Simulation summary

inverse perovskite Ba₃GeO (Pnma, orthorhombic) by r2SCAN+rVV10 -> average volume per atom 30.5 A^3/atom
Al₈ZnMg₇O₈N₈ (P1, triclinic) by hybrid DFT (HSE06) -> average volume per atom 11.1 A^3/atom
Ni₂W (Immm, orthorhombic) by revTPSS -> average volume per atom 12.0 A^3/atom
SnRh₈K₇Rb₁₆Cl₄₈ (Cm, monoclinic) by HSEsol -> average volume per atom 32.0 A^3/atom
Pt₃La (Pm3̄m, cubic) by DFT (r2SCAN) -> average volume per atom 18.7 A^3/atom [expt.: volume 16.91 Å³/atom (diffraction)]
BaCa(CO3)2 (P21/m) by r2SCAN+rVV10 -> average volume per atom 13.1 A^3/atom [expt.: volume 13.32 Å³/atom (diffraction)]
Ga₂Ni₃Sc (C2/m, monoclinic), spin-paired calculation by DFT (r2SCAN) -> average volume per atom 13.4 A^3/atom
Zn₂MgP₂ (P3̄m1, trigonal) by r2SCAN+rVV10 -> average volume per atom 17.1 A^3/atom